When Cd1 Pt1 Rh2 (Cmmm) (on the lattice of PtRh2Zn) is calculated with PET-MAD-S 1.6 (machine-learned potential) (remark: without LO-TO splitting), the highest-frequency Γ mode without LO–TO splitting is 291 cm-1.
When Cd2Hg2SSe3 (Pm) is calculated with HSE, the V/N is 28.4 A^3/atom.
We ran DFT-LDA on Nb2 Ta1 (C2/m) (+1.5% uniaxial strain along [100]) and found that its electronic DOS in a window of about ±0.2 eV centered on the Fermi energy is 1.387 states/eV per atom, its avg. Fermi velocity vF is 4.798 10⁵ m/s, its strain-induced change in total energy is 1.035 meV atom⁻¹ and its uniaxial stress (+ tensile, − compressive) is 1.546 GPa.
We ran OFR2 on Ag1 La2 Mg1 (Fm-3m) and found that its calculated electronic band gap is 0.00 eV.
We ran revM06 on Sc2S2Se (Immm) and found that its calculated electronic band gap is 3.72 eV.
When Hf1 Ir2 (Cmmm) is calculated with r²SCAN, the ΔHf is -0.92 eV atom⁻¹.
We ran HSE on F6 Sr1 V1 (R-3m) and found that its cell length a is 7.200 angstrom, its unit cell dimension c is 6.924 angstrom, its density is 4.048 g/cc, its mean distance to the closest neighbouring atom is 1.939 angstrom, its min. F–1NN distance is 1.833 angstrom and its distance from fluorine to the furthest atom in its first coordination sphere is 1.833 angstrom.
We ran DFT-LDA on α-BeSO4 and found that its calculated electronic band gap is 7.06 eV.
When Na1 S2 Sc1 (R3m) is calculated with HSE, the calculated electronic band gap is 2.77 eV.
When Pb1 Se2 (Pa-3) (+1.2% biaxial strain in the (111) plane) is calculated with HSE, the V/N is 31.8 A^3/atom.
When TiSi2C3 (I-4m2) is calculated with mBJ (remark: doubtful), the electron band mass is 0.37 m_e.
We ran MS2 on Al2 As1 B1 P2 (I-4m2) and found that its calculated minimum direct band gap is 1.364 eV.
We ran HSE on Fr1 Lu1 O2 (P6_3/mmc) and found that its bulk modulus B0 is 88 GPa.
We ran HISS on F3 K1 Li2 (Immm) (+0.8% biaxial strain in the (010) plane) and found that its calculated electronic band gap is 10.60 eV.
When Cd5S2Se2Te (R3m) is calculated with Stillinger-Weber (force field), the bulk modulus B0 is 53 GPa.
When C1 Ge1 Si2 (I-42d) is calculated with HSE (remark: doubtful: it includes the strain energy of another functional's geometry), the ΔHf is 0.13 eV atom⁻¹.
We ran PET-OMAD-S (machine-learned potential) on Al3P2As (Imm2) and found that its ΔHf is -0.52 eV atom⁻¹.
Measurements on Au1 Rb1 Se1 (Cmcm) find a volume of 31.76 Å³/atom (diffraction). We ran r²SCAN on Au1 Rb1 Se1 (Cmcm) and found that its V/N is 32.9 A^3/atom.
When Mg1 Sn1 Ta2 (P4/mmm) (on the lattice of MgZr2Sn) is calculated with r²SCAN, the mean distance to the closest neighbouring atom is 3.102 angstrom and the average of the 12 shortest interatomic distances from the Ta site is 3.133 angstrom.
When Ba1 In1 Pt1 Sn2 (Imm2) (-1.6% biaxial strain in the (001) plane) is calculated with r²SCAN, the V/N is 26.7 A^3/atom.
When Al2 As1 Ga2 Sb3 (R3m) is calculated with MACE-MPA-0 (machine-learned potential), the wavenumber of the lowest-lying optical phonon at the Brillouin zone centre (negative if imaginary) is 40.73 cm-1.
When C1 Cd1 N2 (R-3m) (+4.5% shear strain between [0001] and [11-20]) is calculated with r²SCAN, the wavenumber of the lowest-lying optical phonon at the Brillouin zone centre (negative if imaginary) is 190.8 cm-1.
When SrSb2SnO6 (R3) is calculated with r²SCAN (remark: doubtful), the C33 is 70.35 GPa, the C44 is 18.14 GPa, the maximum zone-centre phonon frequency ω_max of the modelled cell is 711.3 cm-1, the ν (Hill average) is 0.339, the longitudinal sound speed in the polycrystalline material is 4.251 km/s and the S-wave velocity of the polycrystalline material is 2.099 km/s.
We ran HSE on Nb1 Pd1 Pt1 Rh1 (I-4m2) and found that its V/N is 15.0 A^3/atom.
When ordered Sn0.5Ge0.25Si0.25 (C2) is calculated with LAK, the V/N is 29.2 A^3/atom.
When Fe3 In1 Sn2 (P6/mmm) is calculated with LDA (VWN) (remark: not the ground state), the magnetization M is 0.81 μB per atom.
We ran r²SCAN on As1 Li1 Ru1 (P-62m) and found that its density is 7.149 g/cc, its mean distance to the closest neighbouring atom is 2.474 angstrom, its cell length a is 6.525 angstrom, its unit cell dimension c is 3.458 angstrom and its average of the 11 shortest interatomic distances from the Li site is 2.745 angstrom.
When Ca2Mg3Ag (R-3m) is calculated with GGA-PBEsol, the intrinsic resistivity at 300 K is 9.9 μΩ·cm.
We ran GGA-PBEsol on Ir2 Y2 Zn1 (Immm) (remark: without LO-TO splitting) and found that its highest-frequency Γ mode without LO–TO splitting is 228 cm-1.
We ran DFT-LDA on H1 Mg2 Sb1 (P4/nmm) and found that its ΔHf is -0.27 eV atom⁻¹.
We ran optB88-vdW on ordered Ca0.8Ba0.2Te (I4/mmm) and found that its hole conductivity effective mass (directional harmonic mean) is 0.277 m_e.
When As4 Rh4 S1 Te3 (Cm) is calculated with r²SCAN, the wavenumber of the lowest-lying optical phonon at the Brillouin zone centre (negative if imaginary) is 109.6 cm-1.